Computed values

Within optB88-vdW, tantalum tungsten sulfide (TaWS4) [No. 8] is found to have a mean atomic volume of 18.9 Å3/atom. A neutral vanadium antisite on the tantalum site in tantalum vanadium carbide (TaVC) [No. 156] (27-atom cell, chemical potentials of the pure elements) was studied in PBEsol, where its formation energy E_f equals 0.27 eV. platinum palladium silicide (Pt3PdSi4) [No. 11] was studied in PBEsol, where its density of states within about 0.4 eV of the Fermi energy equals 0.245 states/eV per atom. Within r2SCAN, a palladium substitutional on ruthenium in bismuth ruthenium oxide (BiRuO3) [No. 161] (x_Pd = 25%) is found to have a density of states within about 0.4 eV of the Fermi energy of 0.500 states/eV per atom. Within MACE-MPA-0 (machine-learned potential), Cs4Si2As3P [Cm] is found to have a formation energy from the elements of -0.48 eV atom⁻¹. Within MACE-MPA-0+D3(BJ) (machine-learned potential), a carbon substitutional on nitrogen (site 2 of 2) in In3NP2 [No. 6] (1 of 4 replaced) is found to have a ΔE_sub of 1.78 eV. Within r2SCAN, the (100) surface plane of mercury magnesium telluride (HgMg4Te5) [No. 82] (5.1 Å thick) is found to have a surface energy per unit area of 0.49 J/m2. The (010) surface of Hf3C2N [Immm] (9.1 Å film) was studied in SevenNet-0 (machine-learned potential), where its surface energy per unit area equals 1.54 J/m2. A molybdenum substitutional on niobium in AlB2-type NbB2 [No. 191] (1 of 8 replaced) was studied in MACE-MPA-0 (machine-learned potential), where its ΔE_sub equals 1.44 eV. When GeO2 (phase not stated) is measured, the formation enthalpy is -128.6 kcal/mol (298 K). Within PBE, cristobalite-type GeO2 [No. 92] is found to have a formation energy from the elements of -1.61 eV atom⁻¹. Sn substituting for Cd (site 2 of 3) in CdZnO2 [P3m1] (11.1% Sn) was studied in PBEsol, where its cell parameter a equals 3.375 angstrom, its unit-cell parameter c equals 16.91 angstrom, its average bond length at the dopant site (4 nearest neighbors) equals 2.075 angstrom and its lattice volume change on a per-atom basis equals 0.535 %. When PbS (Fm-3m) is measured, the band gap is 0.41 eV (cubic, 298 K). Within HSEsol, galena (PbS) [No. 225] is found to have a calculated band gap of 0.74 eV. cesium potassium bromide (CsKBr2) [No. 166] was studied in PBE, where its mean atomic volume equals 43.8 Å3/atom. Within r2SCAN, a neutral As vacancy (site 3 of 3) in TaNb5As6 [P-6m2] (36-atom cell) is found to have a density of states within about 0.4 eV of the Fermi energy of 0.309 states/eV per atom. A neutral vacancy on the oxygen sublattice (next to 4 Ga) in scandium indium gallium oxide (ScInGa2O6) [No. 156] (30-atom cell, chemical potentials of the pure elements) was studied in PBEsol, where its formation energy E_f equals 4.73 eV. As measured, KYS2 (R-3m) has an optical gap of 4.01 eV (at room temperature, from photoluminescence excitation spectra, on an Eu-doped single crystal). Within HSE06, the (11-20) surface plane of potassium yttrium sulfide (KYS2) [No. 166] (10.1 Å thick) is found to have a calculated band gap of 3.04 eV. Within PBE, the (001) surface of WMo2Si6 [C222] (13.2 Å film) is found to have a surface energy per unit area of 1.95 J/m2. Within PBEsol, a (11-20) film of NiTe (about 8 Å thick) is found to have a cell parameter a of 5.180 angstrom, a lattice constant b of 6.880 angstrom, a mean nearest-neighbour distance of 2.507 angstrom and a height difference Δz between the highest and lowest atoms of 6.044 angstrom. A neutral W-on-S antisite in a sheet of WS2 (36-atom cell) was studied in PBE, where its calculated largest energy gap near the Fermi level equals 0.678 eV and its calculated E_LUMO − E_HOMO equals 0.200 eV. The (010) surface of Y3Ru [Pnma] (4.5 Å film) was studied in PBEsol, where its WF equals 2.81 eV. Bi substituting for Te in vulcanite CuTe [Pmmn] (12.5% Bi) was studied in PBE+D3(BJ), where its density of states within about 0.4 eV of the Fermi energy equals 0.386 states/eV per atom. A freestanding sheet of Pt5S2Se8 [No. 12] (layer count 1) was studied in optB88-vdW, where its electron affinity (EA) equals 4.41 eV. Sn2Si2CGe3 [No. 25] was studied in r2SCAN, where its cell parameter a equals 3.931 angstrom, its lattice constant b equals 7.798 angstrom and its unit-cell parameter c equals 5.557 angstrom. MgAgAs-type SnAuSc was studied in PBEsol, where its formation energy from the elements equals -0.83 eV atom⁻¹. The (0001) surface of hcp Co [P63/mmc] (8.0 Å film) was studied in PBE, where its magnetic moment equals 1.72 Bohr magnetons per atom. Within PBEsol, a lead substitutional on calcium in calcium nickel hydride (Ca2NiH4) [No. 65] (1 of 8 replaced) is found to have a cell parameter a of 6.971 angstrom, a lattice constant b of 6.911 angstrom, a unit-cell parameter c of 7.027 angstrom, an average bond length at the dopant site (8 nearest neighbors) of 2.769 angstrom and a lattice volume change on a per-atom basis of 1.240 %. Within LDA, the (100) surface plane of titanium vanadium molybdenum nitride (Ti2VMoN2) [No. 44] (8.0 Å thick) (remark: doubtful: it includes the strain energy of another functional's geometry) is found to have a surface energy per unit area of 2.36 J/m2. Within PBE+D3(BJ), a sheet of TiSSe [P3m1] (1 layer) is found to have a formation energy from the elements of -1.16 eV atom⁻¹. Within PBE, zirconium niobium nitride (ZrNbN2) [No. 187] is found to have a density of states within about 0.4 eV of the Fermi energy of 0.390 states/eV per atom. Within PBE, Ag substituting for Zn in NiZnSn2 [P-3m1] (under -2% of biaxial strain in the (0001) plane, 11.1% Ag) is found to have a density of states within about 0.4 eV of the Fermi energy of 0.387 states/eV per atom. Within LDA, a phosphorus substitutional on selenium in a sheet of molybdenum selenide (MoSe2) (x_P = 12.5%) (remark: doubtful) is found to have a total spin moment ms of the cell of 0.000 μ_B and a maximum local spin moment of 0.000 μ_B. In experiments on undoped SiC (6H, P63mc), the band gap is 3.0 eV (300 K). A neutral C vacancy (site 1 of 3) in 6H-SiC [P63mc] (48-atom cell) was studied in GFN1-xTB (tight binding), where its calculated largest energy gap near the Fermi level equals 0.853 eV and its calculated E_LUMO − E_HOMO equals 0.000 eV.